DFT results

## ordered AlP0.8As0.2 (space group I-4), biaxially strained by -2% in the (001) plane
PBEsol results
calculated smallest direct gap: 1.586 eV

## AlGa5Se6, isolated sheet, -1.5% in-plane biaxial strain
r2SCAN results
remark: doubtful
electron affinity: 3.40 eV

## ScGa2AlO6 (space group R3)
PBE results
remark: doubtful
hole mass (harmonic mean over directions): 2.098 m_e

## In2AlPAs2 (space group I-4m2)
PET-OMat-S+D3(BJ) (machine-learned potential) results
elastic constant C44: 40.73 GPa
Poisson's ratio (Hill average): 0.296
Vickers hardness (empirical estimate): 4.530 GPa
longitudinal speed of sound in a polycrystal: 4.667 km/s
transverse speed of sound in a polycrystal: 2.514 km/s
elastic Debye temperature: 283.9 K

## Sr2CoFeF9 (space group P21)
PBE+U results
largest spin moment on one atom: 4.410 μB

## Cd3ZnF8 (space group Cmmm)
HSE06@PBE results
calculated smallest direct gap: 5.088 eV

## TiCr3S6 (space group R3)
LDA results
remark: doubtful: it includes the strain energy of another functional's geometry
formation energy: -1.07 eV/atom

## ordered In0.5Ga1.5O3 (space group R3)
HSE06@PBE results
calculated smallest direct gap: 3.550 eV
observed: In0.5Ga1.5O3 (alloy, monoclinic beta-Ga2O3 type (dominant), C2/m): band gap = 4.55 eV (film)

## ZrNiGe2 (space group Immm)
PBE results
formation energy: -0.30 eV/atom

## La3FeAl2O9 (space group P4/mmm), under an applied pressure of 8 GPa
r2SCAN results
remark: doubtful: the k-mesh, or the interpolation on it, may be too coarse
largest spin moment on one atom: 3.587 μB

## willemite-II Si3N4 (space group I-43d), biaxially strained by -2% in the (001) plane
PBEsol results
energy relative to the unstrained cell: 8.524 meV/atom
mean in-plane stress, positive in tension: -6.894 GPa

## ordered Au2Ge1.5Si1.5 (space group P-6m2)
PBE results
volume: 19.6 Å³/atom